With r2SCAN, we obtain for orthorhombic Ti3Ge in No. 63 a volume of 16 Å3/atom.

With r2SCAN, we obtain for SrRhPdSb2 in P4/nmm a volume of 23 Å3/atom.

With r2SCAN+U, we obtain for monoclinic Li2CoRh2O6 in No. 12 a volume of 10 Å3/atom.

With r2SCAN+rVV10, we obtain for orthorhombic NaTl4Br5 in No. 71 a volume of 34 Å3/atom.

With r2SCAN, we obtain for rhombohedral Hf3Nb3Sn2 in No. 155 a volume of 20 Å3/atom.

Calculations on SrAu5Ge2 in Immm with r2SCAN yield a volume of 21 Å3/atom.

With r2SCAN, we obtain for orthorhombic Rh7Ir5 in No. 65 a volume of 14 Å3/atom.

With r2SCAN, we obtain for Ba4Al3Ge in Pmm2 a volume of 37 Å3/atom.

Calculations on monoclinic C12H16INO2S in No. 4 with r2SCAN+rVV10 yield a volume of 10 Å3/atom.

With r2SCAN, we obtain for HfFeGe in P4/nmm a volume of 16 Å3/atom.

Calculations on trigonal Cs3Mg2HgCl9 in No. 164 with r2SCAN+rVV10 yield a volume of 27 Å3/atom.

With r2SCAN+rVV10, we obtain for monoclinic TiVTe4 in No. 12 a volume of 27 Å3/atom.

With r2SCAN, we obtain for half-Heusler VRuSb in No. 216 a volume of 18 Å3/atom.

Calculations on Cs3Bi2Br9 in P-3m1 with r2SCAN+rVV10 yield a volume of 38 Å3/atom. When it is measured, the volume is 38.79 Å³/atom (diffraction).

With r2SCAN+rVV10, we obtain for Na2AsTe2 in P212121 a volume of 29 Å3/atom. As measured, it has a volume of 29.92 Å³/atom (diffraction).

With r2SCAN, we obtain for tetragonal ScMgRh2 in No. 123 a volume of 16 Å3/atom.